Simulation summary

compound, symmetry, case, functional, remark, result, measured
CdAl4P4Se, R3m, "neutral Al vacancy (site 4 of 4), 40-atom cell", HISS, doubtful, calculated largest eigenvalue gap in the neighborhood of the Fermi level 0.698 eV; net spin magnetization integrated over the cell 0.500 μ_B; largest on-site spin moment 0.076 μ_B, -
ordered In₀.₂₅Ga₀.₃₇₅Al₀.₃₇₅P, Pm, -, M11, -, calculated largest eigenvalue gap in the neighborhood of the Fermi level 6.234 eV; calculated highest occupied to lowest unoccupied eigenvalue gap 6.234 eV, -
Al₆As₅Sb, P3m1, "Ti_Al (site 6 of 6), on 1 of 24 sublattice sites", HSE03, doubtful, calculated largest eigenvalue gap in the neighborhood of the Fermi level 0.803 eV, -
ZnSnF6, R-3, "Pb substituting for Sn, 1 in 4", LDA, -, calculated largest eigenvalue gap in the neighborhood of the Fermi level 2.812 eV; calculated highest occupied to lowest unoccupied eigenvalue gap 2.812 eV, -
SrGa₂Te₄, Cccm, "Va_Te⁰ (site 1 of 2), calculated in a cell of 28 atoms", HSE06@PBE, -, calculated largest eigenvalue gap in the neighborhood of the Fermi level 1.037 eV; calculated highest occupied to lowest unoccupied eigenvalue gap 1.037 eV, "undoped SrGa2Te4 (I4/mcm): band gap = 0.93 eV (powder, 295 K, diffuse reflectance)"
ilmenite-type ZnSnO₃, R3̄, -, LDA, -, calculated largest eigenvalue gap in the neighborhood of the Fermi level 1.519 eV; calculated highest occupied to lowest unoccupied eigenvalue gap 1.519 eV, "optical gap = 3.7 eV (at an unstated temperature, by optical absorption)"
TiS2I2, -, "V substituting for Ti in a sheet, 1 in 8", HISS, -, calculated largest eigenvalue gap in the neighborhood of the Fermi level 2.178 eV; calculated highest occupied to lowest unoccupied eigenvalue gap 2.178 eV; net spin magnetization integrated over the cell 1 μ_B; largest on-site spin moment 1.768 μ_B, -
MgZn₅O₆, P2, -, HSE06, -, calculated largest eigenvalue gap in the neighborhood of the Fermi level 2.811 eV; calculated highest occupied to lowest unoccupied eigenvalue gap 2.811 eV, -
Cs₂V₅O₁₃, I4mm, "Va_Cs⁰, calculated in a cell of 40 atoms", r2SCAN+rVV10, -, calculated largest eigenvalue gap in the neighborhood of the Fermi level 1.890 eV; calculated highest occupied to lowest unoccupied eigenvalue gap 0.000 eV, -
Ga₇PAs₂Sb₄, Imm2, "Sb_As⁰ (site 1 of 2), calculated in a cell of 28 atoms", CAM-B3LYP, -, calculated largest eigenvalue gap in the neighborhood of the Fermi level 3.126 eV; calculated highest occupied to lowest unoccupied eigenvalue gap 3.126 eV, -
In₅GaP₅As, Pmm2, "Va_P⁰ (site 1 of 5), calculated in a cell of 24 atoms", PBEsol, -, calculated largest eigenvalue gap in the neighborhood of the Fermi level 0.225 eV; calculated highest occupied to lowest unoccupied eigenvalue gap 0.000 eV, -
Ga₂Te₅, I4/m, "Ag_Te (4-fold site), on 1 of 20 sublattice sites", HSE06, -, calculated largest eigenvalue gap in the neighborhood of the Fermi level 1.028 eV; calculated highest occupied to lowest unoccupied eigenvalue gap 0.000 eV, "Ga2Te5 (I4/m): smallest direct gap = 1.36 eV (film, optical absorption corrected for scattering)"
CdZn7S7Se, Pm, "neutral S vacancy (site 4 of 7), 32-atom cell", r2SCAN+rVV10, -, calculated largest eigenvalue gap in the neighborhood of the Fermi level 1.767 eV; calculated highest occupied to lowest unoccupied eigenvalue gap 1.767 eV, -
MgGaAlSe₂Te₂, P1, "S_Se (site 2 of 2), 10% S doping", vdW-DF2, -, calculated largest eigenvalue gap in the neighborhood of the Fermi level 1.665 eV; calculated highest occupied to lowest unoccupied eigenvalue gap 1.665 eV, -
CdCN₂, R3̄m, "Zn_Cd, on 1 of 8 sublattice sites", r2SCANh, -, calculated largest eigenvalue gap in the neighborhood of the Fermi level 3.329 eV; calculated highest occupied to lowest unoccupied eigenvalue gap 3.329 eV, -
In3Al2NP4, Cm, -, HSE06, -, calculated largest eigenvalue gap in the neighborhood of the Fermi level 0.827 eV; calculated highest occupied to lowest unoccupied eigenvalue gap 0.827 eV, -
Sr₂HfSnO₆, P2₁/c, "Sc_Hf, on 1 of 4 sublattice sites", HSE06, -, calculated largest eigenvalue gap in the neighborhood of the Fermi level 5.579 eV; calculated highest occupied to lowest unoccupied eigenvalue gap 0.000 eV; net spin magnetization integrated over the cell 1 μ_B; largest on-site spin moment 0.121 μ_B, -
SiO2, Ama2, "N substituting for O (site 3 of 3), 1 in 24", DD-r2SCANH, doubtful, calculated largest eigenvalue gap in the neighborhood of the Fermi level 6.859 eV, undoped SiO2 (phase not stated): band gap = 9.0 eV (300 K)
Ti₃GeO₈, P4̄m2, -, HSE06, -, calculated largest eigenvalue gap in the neighborhood of the Fermi level 3.594 eV; calculated highest occupied to lowest unoccupied eigenvalue gap 3.594 eV, -
BaSnO₃, Imma, "Rb_Ba, on 1 of 6 sublattice sites", HSE06, -, calculated largest eigenvalue gap in the neighborhood of the Fermi level 2.500 eV; calculated highest occupied to lowest unoccupied eigenvalue gap 0.000 eV, "undoped BaSnO3 (perovskite, Pm-3m): band gap = 3.1 eV"
high-pressure clinoenstatite (MgSiO₃), -, -, HSE06, -, calculated largest eigenvalue gap in the neighborhood of the Fermi level 6.640 eV; calculated highest occupied to lowest unoccupied eigenvalue gap 6.640 eV, "MgSiO3 (enstatite, Pbca): band gap = 8.8 eV (300 K, normal-incidence specular reflectance)"
Mg₂C₃, C2/m, "B_C (5-fold site), on 1 of 36 sublattice sites", PBEsol, -, calculated largest eigenvalue gap in the neighborhood of the Fermi level 1.248 eV; calculated highest occupied to lowest unoccupied eigenvalue gap 0.000 eV, -
LiAlSi₂O₆, C222, "F_O (3-fold site), on 1 of 18 sublattice sites", HSE06, -, calculated largest eigenvalue gap in the neighborhood of the Fermi level 6.260 eV; calculated highest occupied to lowest unoccupied eigenvalue gap 0.000 eV, -
thortveitite-type Sc₂Ge₂O₇, C2/m, -, TASK, -, calculated largest eigenvalue gap in the neighborhood of the Fermi level 5.930 eV; calculated highest occupied to lowest unoccupied eigenvalue gap 5.930 eV, -
FrRbMnF₆, F4̄3m, -, TPSSh, -, calculated largest eigenvalue gap in the neighborhood of the Fermi level 4.474 eV; calculated highest occupied to lowest unoccupied eigenvalue gap 4.474 eV; largest on-site spin moment 2.774 μ_B, -
2H-WSe₂, -, "Te_W, on 1 of 8 sublattice sites", HSE06+D3(BJ), -, calculated largest eigenvalue gap in the neighborhood of the Fermi level 0.478 eV; calculated highest occupied to lowest unoccupied eigenvalue gap 0.065 eV, "undoped WSe2 (2H, P63/mmc): band gap = 1.2 eV (bulk, indirect)"
ordered PbS₀.₆₂₅Se₀.₃₇₅, P1̄, "Seᵢ⁰, calculated in a cell of 32 atoms", HISS, -, calculated largest eigenvalue gap in the neighborhood of the Fermi level 1.068 eV; calculated highest occupied to lowest unoccupied eigenvalue gap 1.068 eV, -
wurtzite-derived ZnSiN₂, -, "Mo_Si, on 1 of 8 sublattice sites", DD-r2SCANH, -, calculated largest eigenvalue gap in the neighborhood of the Fermi level 3.002 eV; calculated highest occupied to lowest unoccupied eigenvalue gap 3.002 eV; net spin magnetization integrated over the cell 2 μ_B; largest on-site spin moment 1.149 μ_B, -
Rb₂ZrBr₆, I4/m, "Va_Br⁰ (5-fold site), calculated in a cell of 36 atoms", HSE06, -, calculated largest eigenvalue gap in the neighborhood of the Fermi level 3.072 eV; net spin magnetization integrated over the cell 1 μ_B; largest on-site spin moment 0.431 μ_B, -
ordered Sb₂SSe₀.₅Te₁.₅, P1, -, r2SCAN+D3(BJ), -, calculated largest eigenvalue gap in the neighborhood of the Fermi level 0.802 eV; calculated highest occupied to lowest unoccupied eigenvalue gap 0.802 eV, -
Ga₃AsSb₂, Pmm2, -, HSE06, -, calculated largest eigenvalue gap in the neighborhood of the Fermi level 0.604 eV; calculated highest occupied to lowest unoccupied eigenvalue gap 0.604 eV, -
MgAg₂TiS₄, I4̄, "As_S, on 1 of 16 sublattice sites", HSE06, -, calculated largest eigenvalue gap in the neighborhood of the Fermi level 0.964 eV; calculated highest occupied to lowest unoccupied eigenvalue gap 0.888 eV; net spin magnetization integrated over the cell 1 μ_B; largest on-site spin moment 0.326 μ_B, -